Computed values

According to DFT (LDA), Cd2MnTe3 in Cm (under uniaxial strain of +1% in the [010] direction) has a total magnetic moment per atom of 0.0 μB per atom.

According to DFT-PBE, VNbO4 in Cmmm (+1% (001) biaxial strain, out-of-plane dimension fixed) has a total magnetic moment per atom of 0.3 μB per atom.

According to PBE+D3(BJ), Zr2Pt3S2Se8 in P-3m1 (under uniaxial strain of +3.6% in the [11-20] direction) has a DOS near EF (about ±0.4 eV) of 0.201 states/eV per atom, an E(ε) − E(0) of 9.958 meV per atom and an applied uniaxial stress (σ > 0 for tension) of 4.139 GPa.

At the DFT-PBE level, ordered ZnS0.5Se0.5 in Pmn21 shows a calculated smallest direct gap of 1.647 eV.

According to DFT-r2SCAN, LiCdPtSn in F-43m has a DOS near EF (about ±0.2 eV) of 0.262 states/eV per atom, an average Fermi velocity of 10.10 10⁵ m/s, a shear modulus (VRH average) of 29.32 GPa, a VRH-averaged elastic modulus E of 79.91 GPa, an elastic tensor component C11 of 111.3 GPa and an elastic tensor component C12 of 90.01 GPa.

According to PBE+D3(BJ), lithium hydroxide in P4/nmm (under uniaxial strain of +1.5% in the [100] direction) has a cell volume per atom of 8 Å³/atom. Experimentally, unstrained LiOH (P4/nmm) has a volume of 9.08 Å³/atom (diffraction).

According to DFT-r2SCAN, gold has a B0 of 156 GPa. Experiment gives it a bulk modulus of 171 GPa (fcc, 298 K, from elastic constants).

According to MACE-MPA-0 (machine-learned potential), Zn2HfSnO6 in R3 has a frequency of the lowest Γ-point optical mode (negative values denote imaginary frequencies) of 37.55 cm^-1.

According to PET-OMAD-S (machine-learned potential), SrCaCd4Sb4 in C2/m has a ΔHf of -0.5 eV/atom.

According to DFT-PBE, cadmium in Fm-3m (at 8 GPa) has a cell volume per atom of 20 Å³/atom. Experimentally, Cd (P63/mmc) at ambient pressure has a volume of 21.59 Å³/atom (diffraction).

According to DFT-PBE, LaTiBiO6 in P312 has a density of 6.179 g/cm3, an average nearest-neighbor distance of 2.061 angstrom, a unit cell dimension a of 5.409 angstrom, a unit cell dimension c of 5.215 angstrom and an average distance from the Bi site to its 6 nearest neighbors of 2.130 angstrom.

According to Stillinger-Weber (force field), Zn2SeTe in P3m1 (+3% biaxial strain in the (0001) plane) has an E(ε) − E(0) of 18.75 meV per atom and an average in-plane stress (tensile positive) of 3.598 GPa.

At the DFT-PBE level, rhombohedral barium titanate (+1.6% (10-10) biaxial strain, out-of-plane dimension fixed) (remark: without LO-TO splitting) shows a maximum zone-center phonon frequency (no LO-TO splitting) of 560 cm^-1. In the lab, unstrained BaTiO3 (R3m) shows a highest zone-centre phonon of 522 cm⁻¹ (single crystal, Raman scattering).

According to DFT-PBE, Zr3Nb3Ga2 in Pmm2 (lattice parameters set to Ta3Nb3Ga2 values) has a DOS near EF (about ±0.2 eV) of 1.154 states/eV per atom.

According to MACE-MPA-0 (machine-learned potential), AgMg2OH3 in P4/mmm has a ΔHf of -0.6 eV/atom.

According to LAK, LaBi2FeO6 in R3 (at 15 GPa) has a hole eff. mass (directional harmonic avg.) of 2.069 m0 and a largest local magnetic moment (spin contribution) of 4.096 μB.

At the PBE+D3(BJ) level, NbWS4 in Cm shows a unit cell dimension a of 11.92 angstrom, a unit-cell edge length b of 3.230 angstrom, a unit cell dimension c of 5.611 angstrom, a density of 6.308 g/cm3, an average nearest-neighbor distance of 2.417 angstrom and a lattice parameter β (conventional cell) of 99.19 degrees.

According to TASK, chalcopyrite copper indium telluride has a calculated energy band gap of 0.8 eV. When it is measured, the band gap is 0.95 eV (chalcopyrite, 298 K).

At the optB86b-vdW level, ThTc2Si2 in I4/mmm ((001) in-plane biaxial strain of +0.8%) (remark: doubtful) shows an E(ε) − E(0) of 0.797 meV per atom.

According to PW91+U, trirutile zinc tantalate has a hole eff. mass (directional harmonic avg.) of 1.882 m0.

According to SevenNet-0 (machine-learned potential), In2AlP2As in P3m1 (-1.5% biaxial strain in the (0001) plane) has a cell volume per atom of 25 Å³/atom.

According to DFT-PBEsol, zinc-blende iron(II) oxide in F-43m (lattice parameters set to ZnO values) has an average nearest-neighbor distance of 1.974 angstrom and an average distance from the Fe site to its 4 nearest neighbors of 1.974 angstrom.

According to AM05, LiBSe2 in Cm (at 20 GPa) has a calculated energy band gap of 0.0 eV.

At the RPBE+D3 level, ordered AlSe0.25S0.75 in P-6m2 shows a hole eff. mass (directional harmonic avg.) of 0.652 m0 and a total-energy difference E − E(ordered P3m1) of -0.079 meV per atom.

At the mBJ level, scandium aluminate in Cm (lattice parameters set to InAlO3 values) shows a calculated smallest direct gap of 5.474 eV.

At the DFT-PBEsol level, TiNbCN in R3m shows a cell volume per atom of 10 Å³/atom.

At the DFT-PBE level, RhCo4Ag in P-6 (+3% biaxial strain in the (10-10) plane) shows a total magnetic moment per atom of 1.3 μB per atom.

According to DFT (LDA), ordered Sn0.5Ge0.5 in P63mc (+2.4% (11-20) biaxial strain, out-of-plane dimension fixed) (remark: without LO-TO splitting) has a maximum zone-center phonon frequency (no LO-TO splitting) of 230 cm^-1.

At the GFN1-xTB (tight binding) level, In2Ga2AlP5 in R3m (remark: without LO-TO splitting) shows a maximum zone-center phonon frequency (no LO-TO splitting) of 390 cm^-1.

At the DFT-PBEsol level, tantalum pentoxide in Pmmn ((001) in-plane biaxial strain of -2.4%) shows an E(ε) − E(0) of 25.48 meV per atom and an average in-plane stress (tensile positive) of -11.78 GPa.

According to r2SCAN+D3(BJ), wurtzite aluminum phosphide in P63mc has a frequency of the lowest Γ-point optical mode (negative values denote imaginary frequencies) of 110.1 cm^-1 and an ε∞ (isotropic average) of 7.372. When AlP (F-43m) is measured, the electronic permittivity is 7.54.

According to DFT-r2SCAN, ordered HfS1.2Se0.8 in Cm ((001) in-plane biaxial strain of -2%) has a calculated smallest direct gap of 0.837 eV.